Computed values

compound	space group	system	theory	remark	result	measured
rock-salt titanium carbide	Fm-3m, No. 225	+3% (111) biaxial strain, out-of-plane dimension fixed	PET-OMat-S (machine-learned potential)	without LO-TO splitting	highest Γ-point phonon frequency 419 cm-1	-
Sr2HfZrO6	P4/mcc	-0.75% biaxial strain in the (001) plane	DFT-PBE	-	computed lowest direct band-gap energy E_dir 3.981 eV	-
C2TaTi	P2/m, No. 10	+1.5% strain applied along the [001] axis	DFT (r2SCAN)	-	lattice parameter a 5.374 Å; b-axis lattice constant 3.108 Å; lattice parameter c 7.745 Å; theoretical density 9.737 g/cc; mean nearest-neighbour distance 2.183 Å; minimum first-shell distance around Ti 2.171 Å	-
niobium pentachloride	I4/m, No. 87	-	r²SCAN+D3(BJ)-ATM	-	V/N 26.5 A^3/atom	NbCl5 (C2/m): volume = 26.88 Å³/atom (diffraction)